YNbO<sub>4</sub> (Cmmm), pressure: 7.5 GPa
functional: PBE0@PBE
calculated bandgap: 5.05 eV
measured: YNbO4 (C2/c) at ambient pressure: band gap = 4.4 eV (transmittance)

beta-Li<sub>3</sub>Sb, (111) plane strained biaxially by +2.4%
functional: GLLB-SC
calculated bandgap: 1.55 eV
measured: unstrained Li3Sb (β, Fm-3m): band gap = 1.25 eV

B2 FeAl, (001) plane strained biaxially by -0.8%
functional: DFT-r2SCAN
calculated bandgap: 0.00 eV
measured: unstrained FeAl (Pm-3m): band gap = 0 eV (metallic, no gap)

SnO<sub>2</sub> (P4<sub>2</sub>/mnm), in the TiO<sub>2</sub> lattice
functional: DFT-HSE06
calculated bandgap: 5.26 eV
measured: unstrained SnO2 (rutile, P42/mnm): band gap = 3.7 eV (0 K)

CsLiS2 (P3m1)
functional: HSE06@PBE
calculated bandgap: 1.99 eV

β-SiC, (001) plane strained biaxially by -3%
functional: DFT-PBE
calculated bandgap: 1.07 eV
measured: unstrained SiC (β, sphalerite, F-43m): band gap = 2.3 eV (298 K)

GaNiO<sub>3</sub> (R-3)
functional: DFT-PBEsol
remark: not the ground state; doubtful
calculated bandgap: 0.00 eV

InAlO<sub>3</sub> (P6<sub>3</sub>/mmc), in the InGaO<sub>3</sub> lattice
functional: DFT-HSE06
calculated bandgap: 3.55 eV